Simulation summary

At the r²SCAN level, neutral antisite W on the Mo sublattice (W(Mo)) in Ti2MoWH2 (Cm) (supercell of 24 atoms) shows an electronic DOS in a window of about ±0.4 eV centered on the Fermi energy of 0.570 states/eV per atom.

According to TPSS, NiCdSb4 (P2_1/c) has an electronic DOS in a window of about ±0.4 eV centered on the Fermi energy of 0.550 states/eV per atom.

According to SevenNet-l3i5 (machine-learned potential), α-magnesium dihydride (1 0 0) (20.1 Å thick layer) has a γ_surf of 0.51 J m⁻².

At the PBEsol level, cubic trivanadium silicide shows an average volume per atom of 12.6 Å³/atom. When it is measured, the volume is 13.30 Å³/atom (diffraction).